KCdCO3F (P-6m2) (at 6 GPa) was studied in PET-MAD-S 1.6 (machine-learned potential), where its volume per atom equals 13.0 A^3/atom. In experiments on KCdCO3F (P-6m2) at ambient pressure, the volume is 14.44 Å³/atom (293 K, diffraction).
Within GFN1-xTB (tight binding), Ga<sub>4</sub>As<sub>3</sub>Bi (Amm2) (Pm order) is found to have a volume per atom of 27.4 A^3/atom.
Within PET-MAD-S 1.6 (machine-learned potential), SrPd4O8 (R-3m) (+3% biaxial strain in the (0001) plane) is found to have a volume per atom of 15.2 A^3/atom.
C<sub>3</sub>Se<sub>8</sub> (P-1) (at 2 GPa) was studied in MACE-MPA-0+D3(BJ) (machine-learned potential), where its volume per atom equals 21.5 A^3/atom.
V2Sn (I4/mmm) (+4.5% biaxial strain in the (001) plane) was studied in GGA-PBEsol, where its volume per atom equals 16.1 A^3/atom.
Within rVV10, C<sub>8</sub>H<sub>12</sub>N<sub>4</sub> (P-1) (at 2 GPa) is found to have a volume per atom of 8.2 A^3/atom. Measurements on C8H12N4 (P-1) at ambient pressure find a volume of 9.86 Å³/atom (183 K, diffraction).
Ti<sub>3</sub>MoGa<sub>2</sub> (Cmmm) was studied in GGA-PBEsol, where its volume per atom equals 15.2 A^3/atom.
Within r2SCAN+D3(BJ), HfZr<sub>2</sub>S<sub>3</sub>Se<sub>3</sub> (R3) is found to have a volume per atom of 23.9 A^3/atom.
Within EAM (force field), FeCoPt (P6<sub>3</sub>/mmc) (at 6 GPa) is found to have a volume per atom of 11.6 A^3/atom.
Within SevenNet-l3i5 (machine-learned potential), InAu<sub>2</sub>Sb (P4/mmm) is found to have a volume per atom of 24.0 A^3/atom.
Within HSE06 hybrid DFT, Au<sub>3</sub>Mg<sub>4</sub> (I4/mmm) (+3.6% biaxial strain in the (110) plane) is found to have a volume per atom of 19.6 A^3/atom.
Within rev-vdW-DF2, TiP2O6F2 (P-3) (at 0.5 GPa) is found to have a volume per atom of 12.8 A^3/atom.
BaCaPb (Pnma) (at 2 GPa) was studied in GGA-PBEsol, where its volume per atom equals 35.3 A^3/atom.
Ga<sub>6</sub>AlPSb<sub>6</sub> (Imm2) was studied in GGA-PBEsol, where its volume per atom equals 27.2 A^3/atom.
Be<sub>8</sub>CoIrAl<sub>2</sub> (P-4m2) (-0.5% uniaxial strain along [100]) was studied in GGA-PBEsol, where its volume per atom equals 9.0 A^3/atom.
FeSeO (P2<sub>1</sub>/c) (at 15 GPa) was studied in PET-OMat-S (machine-learned potential), where its volume per atom equals 13.6 A^3/atom.
Within PET-OMat-S (machine-learned potential), ZnGa2GeN4 (I-42m) is found to have a volume per atom of 11.7 A^3/atom.
TaWCo<sub>3</sub>Cu (R3m) was studied in DFT-LDA, where its volume per atom equals 11.8 A^3/atom.
Within r2SCAN+D3(BJ), C<sub>4</sub>H<sub>11</sub>NO<sub>2</sub>Te (Pmn2<sub>1</sub>) is found to have a volume per atom of 9.0 A^3/atom.
Within GGA-PBEsol, Mg<sub>3</sub>La<sub>3</sub>NiPd<sub>2</sub> (P-62m) (+1% biaxial strain in the (10-10) plane) is found to have a volume per atom of 22.8 A^3/atom.
Cu<sub>2</sub>CdGeS<sub>4</sub> (P1) was studied in GGA-PBEsol, where its volume per atom equals 19.4 A^3/atom. In experiments on Cu2CdGeS4 (Pmn21), the volume is 19.85 Å³/atom (diffraction).
Within PET-MAD-S 1.6 (machine-learned potential), Sc<sub>3</sub>GeN<sub>2</sub> (P6<sub>3</sub>/mmc) (at 1.5 GPa) is found to have a volume per atom of 13.7 A^3/atom.
PbAl2SnO6 (Amm2) was studied in r2SCAN+rVV10, where its volume per atom equals 11.1 A^3/atom.
monoclinic Te2BiAsCl2 (Cm, monoclinic) was studied in r2SCAN+D3(BJ), where its volume per atom equals 30.3 A^3/atom.
Within MEAM (force field), Mn<sub>5</sub>CoNi (R3m) is found to have a volume per atom of 12.0 A^3/atom.
PbSnS2 (Amm2) was studied in rev-vdW-DF2, where its volume per atom equals 25.0 A^3/atom.
NiPt<sub>2</sub>Cu<sub>3</sub> (Pmmm) was studied in r2SCAN meta-GGA, where its volume per atom equals 12.7 A^3/atom.
Within GGA-PBEsol, Cu<sub>2</sub>ZnSnSe<sub>3</sub>Te (Cm) is found to have a volume per atom of 24.0 A^3/atom.
Within BLYP, NaScAs<sub>2</sub>O<sub>7</sub> (C2) (+2% biaxial strain in the (001) plane) is found to have a volume per atom of 14.4 A^3/atom.
ordered SnS<sub>1.5</sub>Se<sub>0.5</sub> (Fmm2) (at 12 GPa) was studied in HSE06+D3(BJ), where its volume per atom equals 18.4 A^3/atom.
Within r2SCAN meta-GGA, Ta8Hg (I4/mmm) (+1.6% uniaxial strain along [110]) is found to have a volume per atom of 18.4 A^3/atom.
Within MACE-MPA-0 (machine-learned potential), SrCu<sub>2</sub>GeS<sub>4</sub> (I-42m) (remark: doubtful: it relaxed to a cell whose proportions differ from the given one's by over 8%) is found to have a volume per atom of 21.4 A^3/atom. Experiment gives SrCu2GeS4 (P32) a volume of 20.81 Å³/atom (diffraction).